Simulation summary

monoclinic Al₂Ti₂O₇ [C2/c, no. 15], at 6 GPa by TPSS (remark: doubtful) -> mh* (harmonic average over directions) 2.925 m₀
monoclinic SnTiSe₄ [C2, no. 5] by rVV10 -> V/N 25.1 Å³ per atom
Ga2SeS [R3m] by PBEsol+D3 -> V/N 22.5 Å³ per atom
monoclinic C₃H₆NSb [C2/c, no. 15], at 1 GPa by HSE06+D3(BJ) -> V/N 10.7 Å³ per atom; vs experimental value: C3H6NSb (C2/c) at ambient pressure: volume = 12.48 Å³/atom (173 K, diffraction)